Calculations on Na2SiAs2 in Ibam with r2SCAN yield a volume of 23.9 Å³ per atom.

Calculations on In4Ga5Sn2 in P2/m with r2SCAN yield a volume of 23.9 Å³ per atom.

With r2SCAN+rVV10, we obtain for RbBaDyBr6 in P-31c a volume of 40.1 Å³ per atom.

Experiment gives AlPS4 (P222) a volume of 23.99 Å³/atom (diffraction). Calculations on AlPS4 in P-1 with r2SCAN+rVV10 yield a volume of 22.0 Å³ per atom.

With r2SCAN, we obtain for D03 Ta3W in Fm-3m a volume of 17.4 Å³ per atom.

Calculations on Ni2(SO4)3 (nickel(III) sulfate) in C2/c with r2SCAN+U yield a volume of 11.8 Å³ per atom.

Calculations on TiPtAl in P-62c with r2SCAN yield a volume of 15.8 Å³ per atom.

In the lab, Pt2Ga3 (P-3m1) shows a volume of 15.95 Å³/atom (diffraction). Calculations on Pt2Ga3 in P-3m1 with r2SCAN yield a volume of 16.4 Å³ per atom.

Calculations on CsK4Pu3O12 in C2/m with r2SCAN+U yield a volume of 17.1 Å³ per atom.

Calculations on Mg16MnAl12 in R3m with r2SCAN yield a volume of 19.5 Å³ per atom.

With r2SCAN, we obtain for Sr2Pd3Pt in R-3m a volume of 20.1 Å³ per atom.

With r2SCAN, we obtain for HgCd2AuO4 in C2/m a volume of 15.9 Å³ per atom.

Calculations on C20H28N2O4 in P-1 with r2SCAN+rVV10 yield a volume of 8.3 Å³ per atom.

In the lab, NaNdGa4Se8 (Fddd) shows a volume of 25.09 Å³/atom (293 K, diffraction). Calculations on NaNdGa4Se8 in Fddd with r2SCAN+rVV10 yield a volume of 25.1 Å³ per atom.

With r2SCAN, we obtain for Ca3Hg2 in P4/mbm a volume of 30.2 Å³ per atom.

Experimentally, BaMg4Si3 (P4/mmm) has a volume of 22.90 Å³/atom (293 K, diffraction). Calculations on BaMg4Si3 in P4/mmm with r2SCAN yield a volume of 22.8 Å³ per atom.

With r2SCAN, we obtain for TaNiSi in Pnma a volume of 13.2 Å³ per atom.

With r2SCAN, we obtain for Mg3Ag4Zn4 in I4/mmm a volume of 16.5 Å³ per atom.

Calculations on BaMg2AuIn in I4mm with r2SCAN yield a volume of 27.6 Å³ per atom.

Calculations on YFeIr in Imma with r2SCAN yield a volume of 17.3 Å³ per atom.

Calculations on Cs2KCeCl6 in Fm-3m with r2SCAN+U yield a volume of 37.3 Å³ per atom.

Calculations on NaCuNpCl6 in P-31c with r2SCAN+U+rVV10 yield a volume of 24.8 Å³ per atom.

Calculations on Eu2(CN2)F2 in P-3m1 with r2SCAN yield a volume of 16.5 Å³ per atom.

Experiment gives NaBaBi (P-62m) a volume of 36.16 Å³/atom (diffraction). With r2SCAN+rVV10, we obtain for NaBaBi in P-62m a volume of 36.5 Å³ per atom.

With r2SCAN+rVV10, we obtain for C12H14Cl2N4Pd2 in P21/c a volume of 10.1 Å³ per atom.

With r2SCAN+rVV10, we obtain for RbFeSeS in C2/m a volume of 27.4 Å³ per atom.

As measured, NaIn(SeO3)2 (Pnma) has a volume of 14.25 Å³/atom (200 K, diffraction). With r2SCAN, we obtain for NaIn(SeO3)2 in Pnma a volume of 14.5 Å³ per atom.

Calculations on K2(N3)I in P4/mbm with r2SCAN yield a volume of 23.7 Å³ per atom.

Calculations on TaIrGa in P-6m2 with r2SCAN yield a volume of 15.3 Å³ per atom.

With r2SCAN, we obtain for YCo4Sn2Ge4 in I-42m a volume of 16.2 Å³ per atom.

With r2SCAN+U, we obtain for MnCr2SnO6 in R3 a volume of 10.7 Å³ per atom.

With r2SCAN, we obtain for AcAuGa6 in P4/mmm a volume of 20.3 Å³ per atom.